First-principles data

Formula; Symmetry; observed; Theory; Remark; Formation energy from the elements [eV/atom]
IrBaF6; R-3m; -; DFT-PBEsol; -; -2.44
FeTe; P6_3/mmc; -; DFT (LDA); doubtful; -0.07
Al2RhCuCo4; Cmmm; -; PET-OMat-S (machine-learned potential); -; -0.21
ferruccite (NaBF4); Cmcm; formation enthalpy = -1844 kJ/mol (298.15 K, National Bureau of Standards critical evaluation of thermochemical measurements); DFT-PBEsol; -; -2.96
Rh3Mn2Sb; P-3m1; -; TM; -; -0.40
Ca7Sb3O2; I4/mmm; -; DFT (LDA); -; -1.86
Ni2CoMg5O8; P4/mmm; -; DFT-PBEsol; not the ground state; -1.93
Zr2AgAuHg4; Amm2; -; SOGGA; -; -0.25